First-principles data

We ran PET-OMAD-S+D3(BJ) (machine-learned potential) on As2Se3 [R-3m, No. 166] (+3.6% equibiaxial strain in (0001)) and found that its volume is 21.8 Å³ per atom. In the lab, unstrained As2Se3 (P21/c) shows a volume of 25.93 Å³/atom (diffraction).

When ordered Cd0.5Hg0.5S0.25Te0.75 [Pmm2, No. 25] is calculated with Stillinger-Weber (force field), the shear modulus (Hill average) is 19.23 GPa, the Young's modulus (Hill average) is 50.75 GPa, the Poisson's ratio (Hill average) is 0.319, the longitudinal speed of sound in a polycrystal is 3.247 km/s, the transverse speed of sound in a polycrystal is 1.673 km/s and the elastic Debye temperature is 176.7 K.

When ordered In0.2Ga0.8P0.8Sb0.2 [Cm, No. 8] is calculated with r2SCAN+SOC (remark: doubtful: it includes the strain energy of another functional's geometry), the energy of mixing from In5P4Sb and Ga5P4Sb in the Cm structure is 7.410 meV/atom.

We ran PBEsol+DMFT on VW2TaP4 [P-6m2, No. 187] and found that its calculated band gap is 0.00 eV.

We ran HSE06 on InCu [P63/mmc, No. 194] (uniaxial [1-100] strain of -3%) (remark: doubtful: the k-mesh, or the interpolation on it, may be too coarse; without LO-TO splitting) and found that its top optical phonon is 214 cm⁻¹.

We ran MACE-MPA-0 (machine-learned potential) on PbNa2K2O4 [C2/m, No. 12] and found that its shear modulus (Hill average) is 24.97 GPa, its Young's modulus (Hill average) is 63.07 GPa, its Poisson's ratio (Hill average) is 0.263, its longitudinal speed of sound in a polycrystal is 4.339 km/s, its transverse speed of sound in a polycrystal is 2.462 km/s and its elastic Debye temperature is 312.7 K.

We ran r2SCAN on PtPdNi2Si2 [P4mm] (+1.6% uniaxial strain along [001], other dimensions held) and found that its resistivity times mean free path, ρλ (along c) is 33.33 10⁻¹⁶ Ω m², its energy relative to the unstrained cell is 3.781 meV/atom and its uniaxial stress, positive in tension is 5.786 GPa.

We ran SevenNet-0+D3(BJ) (machine-learned potential) on Ag2CsBr3 [Immm, No. 71] (with the lattice vectors of CsAg2Cl3) (remark: without LO-TO splitting) and found that its top optical phonon is 186 cm⁻¹.

When SrZn3S4 [P4/mmm] is calculated with PET-OMAD-S (machine-learned potential), the volume is 19.0 Å³ per atom.

When Zn3MgSr [I-4m2, No. 119] is calculated with r2SCAN, the resistivity at 300 K is 14.0 μΩ cm.

We ran vdW-DF on Al3Ti [P63/mmc, No. 194] and found that its density of states within about 0.2 eV of the Fermi level is 0.610 states/eV per atom.

When PtIrW2 [Cmmm, No. 65] is calculated with r2SCAN, the transverse speed of sound in a polycrystal is 2.998 km/s and the elastic Debye temperature is 401.6 K.

We ran HSE06 on Ba5SSe4 [Immm] and found that its calculated smallest direct gap is 2.938 eV.

When ordered ZnGe0.5Si0.5N2 [I-42m, No. 121] (uniaxial [001] strain of -3%, laterally clamped) is calculated with GW (G0W0@r2SCAN), the calculated band gap is 3.64 eV.

When InPS3Se [P1, No. 1] (uniaxial [001] strain of -3%) is calculated with PBEsol, the volume is 24.5 Å³ per atom.

We ran r2SCAN-L on ordered GeS0.2Se0.2Te0.6 [Cm, No. 8] and found that its volume is 26.6 Å³ per atom.

We ran PBEsol on Ag3As11 [Cm] (-1% biaxial strain in the (001) plane) and found that its lowest optical phonon at the zone centre (negative if imaginary) is 35.35 cm⁻¹.

We ran PET-OMAD-S (machine-learned potential) on CdLaAg2 [R-3m] and found that its volume is 23.4 Å³ per atom.

We ran SCAN+rVV10 on Ag4PdCa [F-43m, No. 216] (+0.5% equibiaxial strain in (111)) and found that its density of states within about 0.2 eV of the Fermi level is 0.253 states/eV per atom, its energy relative to the unstrained cell is 0.299 meV/atom and its mean in-plane stress, positive in tension is 0.688 GPa.

We ran PET-MAD-S 1.6 (machine-learned potential) on ordered Mg0.375Hg0.125Zn0.5Te [P3m1, No. 156] (remark: without LO-TO splitting) and found that its top optical phonon is 291 cm⁻¹.

We ran HSE06 on Rh2AlSi2 [P-3m1] and found that its density of states within about 0.2 eV of the Fermi level is 0.204 states/eV per atom, its shear modulus (Hill average) is 70.13 GPa, its Young's modulus (Hill average) is 186.9 GPa, its elastic constant C11 is 274.9 GPa, its elastic constant C12 is 101.6 GPa and its elastic constant C13 is 145.9 GPa.

When Au2Sr [Fd-3m, No. 227] is calculated with SevenNet-l3i5 (machine-learned potential), the shear modulus (Hill average) is 13.49 GPa, the Young's modulus (Hill average) is 37.85 GPa, the elastic constant C11 is 80.35 GPa, the elastic constant C12 is 57.22 GPa, the elastic constant C44 is 14.95 GPa and the Poisson's ratio (Hill average) is 0.403.

When GaIn4P2As3 [Imm2] (+3% biaxial strain in the (001) plane) is calculated with r2SCAN, the lattice constant a is 4.315 Å, the lattice constant b is 4.325 Å, the lattice constant c is 28.82 Å, the density is 5.038 g/cm³, the mean distance to the nearest neighbour is 2.575 Å and the shortest distance from Ga to its first shell of neighbours is 2.476 Å.

When Cd2K2SPo2 [C2/m, No. 12] is calculated with LDA, the volume is 32.3 Å³ per atom.